Simulation summary

Task: estimate the WC result for OsGe in P213.
Answer: calculated direct gap Eg,dir 0.383 eV

Q: What does PBE0 give for zinc blende cadmium selenide (ε_biax = +2% in the (110) plane, all other strains zero)?
A: The calculated direct gap Eg,dir is 1.728 eV.
As measured, unstrained CdSe (sphalerite, F-43m) has a band gap of 1.7 eV (300 K, direct).

Q: What does DD-r2SCANH give for CaCd2O3 in P-3m1?
A: The calculated direct gap Eg,dir is 2.801 eV.

Task: estimate the evGW@r2SCAN result for ZnSc2ZrN4 in I-4.
Answer: calculated direct gap Eg,dir 4.128 eV

Task: estimate the r2SCAN+rVV10 result for Ba2ZrSnO6 in Fm-3m (at p = 4.5 GPa).
Answer: calculated direct gap Eg,dir 5.213 eV
In the lab, BaZr0.5Sn0.5O3 (alloy, Pm-3m) at ambient pressure shows a band gap of 4.2 eV (UV-vis diffuse reflectance at room temperature).

Task: estimate the rev-vdW-DF2 result for h-BN in P63/mmc (+1.2% uniaxial strain along [1-100]).
Answer: calculated direct gap Eg,dir 4.514 eV
Measurements on BN (hexagonal (layered), P63/mmc) find a smallest direct gap of 6.42 eV (film, 300 K, photocurrent excitation spectroscopy).

Q: What does evGW0@r2SCAN give for Mg2HgSTe2 in Imm2?
A: The calculated direct gap Eg,dir is 2.196 eV.

Q: What does evGW0@r2SCAN give for ordered Sc0.5Ga0.5N in Cmmm?
A: The calculated direct gap Eg,dir is 1.977 eV.

Task: estimate the PBEsol0 result for CdHg6S7 in R3m.
Answer: calculated direct gap Eg,dir 1.060 eV

Q: What does PBEsol+D3(BJ) give for CdHgZnS3 in Pmm2?
A: The calculated direct gap Eg,dir is 0.510 eV.

Q: What does evGW0@r2SCAN give for CsScSeTe in R3m?
A: The calculated direct gap Eg,dir is 2.681 eV.

Task: estimate the HSE06 result for B3 beryllium telluride (uniaxially strained by -1.5% along [001]).
Answer: calculated direct gap Eg,dir 4.400 eV
As measured, unstrained BeTe (zinc blende, F-43m) has a smallest direct gap of 4.1 eV (300 K, optical reflection).

Task: estimate the RS-DDH result for Ca2PtSe in P4/mmm.
Answer: calculated direct gap Eg,dir 1.581 eV

Q: What does HSEsol give for Na2MgHgF6 in R3 (uniaxially strained by -1% along [1-100])?
A: The calculated direct gap Eg,dir is 4.985 eV.

Task: estimate the HSE06 result for BaMg2SeS2 in Immm (uniaxially strained by -1.5% along [001]).
Answer: calculated direct gap Eg,dir 2.850 eV

Task: estimate the PBEsol result for SnSiO4 in Cmmm (-1.5% biaxial strain in the (001) plane).
Answer: calculated direct gap Eg,dir 2.360 eV

Task: estimate the DD-RSH-CAM result for CsRbMg3SiAs4 in P2 (shear strain of +4.5% between the [010] and [100] directions).
Answer: calculated direct gap Eg,dir 2.111 eV

Task: estimate the LDA result for 2H-molybdenum ditelluride (at p = 1 GPa).
Answer: calculated direct gap Eg,dir 1.001 eV
Experimentally, MoTe2 (P63/mmc) has a smallest direct gap of 1.06 eV (roughly, as the A exciton's energy, at an unstated temperature, by spectroscopic ellipsometry, on exfoliated multilayer flakes).

Q: What does LDA give for MgCdSSe in P3m1 (+3% biaxial strain in the (0001) plane)?
A: The calculated direct gap Eg,dir is 1.167 eV.

Q: What does optB88-vdW give for B20 RuGe (remark: doubtful: the gap is so narrow that the bands may be crossed or inverted)?
A: The calculated direct gap Eg,dir is 0.174 eV.
Experiment gives it a band gap of 0.15 eV (B20 cubic, ceramic, electrical resistivity).

Q: What does OFR2 give for HfSn2GeO8 in C2/m?
A: The calculated direct gap Eg,dir is 2.066 eV.

Q: What does HSE06 give for tetragonal strontium hafnate in I4/mcm (biaxial ε∥ = +1%, (001) plane)?
A: The calculated direct gap Eg,dir is 5.726 eV.
Measurements on SrHfO3 (Pnma) find a band gap of 6.1 eV (film, spectroscopic ellipsometry).

Task: estimate the PBE0 result for RbAsH2 in Cm (on the lattice of CsAsH2).
Answer: calculated direct gap Eg,dir 2.836 eV

Q: What does HSE06 give for ordered Mg0.5Zn0.5O in I-42d?
A: The calculated direct gap Eg,dir is 3.752 eV.
In the lab, Mg0.5Zn0.5O (alloy, P63mc) shows a band gap of 4.5 eV (film).